DFT results

At the revTPSS level, wittichenite BiCu₃S₃ (remark: it relaxed far from the starting structure) shows a volume per atom of 17.6 Å3/atom. Measurements on it find a volume of 19.26 Å³/atom (diffraction).
At the rVV10 level, rock salt CaSe shows a TO phonon frequency at Γ of 175 cm^-1. Measurements on CaSe (Fm-3m) find a zone-centre TO phonon of 168 cm⁻¹.
According to BLYP, hexagonal Laves phase YOs₂ has a unit-cell parameter a of 5.374 Å and a c-axis length of 9.049 Å. When YOs2 (P63/mmc) is measured, a = 5.307, c = 8.786 Å (MgZn2 type (C14)).
According to r²SCAN0, Y₂Mo₄O₁₅ (P2₁/c) has a calculated minimum direct band gap of 6.12 eV.
According to revTPSS, Bi2O2Se (I4/mmm) has a volume per atom of 18.4 Å3/atom. Experimentally, it has a volume of 18.49 Å³/atom (diffraction).
At the MS2 level, Li2O (Fm-3m) shows a ΔHf of -1.89 eV per atom. Experimentally, it has a formation enthalpy of -142.4 kcal/mol (fluorite type, 298 K).
According to PBE+U, Tb3Fe5O12 (Ia-3d) (remark: 4f moments left out) has a total magnetic moment per atom of 0.25 μB/atom. In the lab, it shows a saturation moment per atom of 0.91 μB (garnet).
At the revPBE level, BeAl₆O₁₀ (P2₁/c) shows a calculated bandgap of 5.12 eV.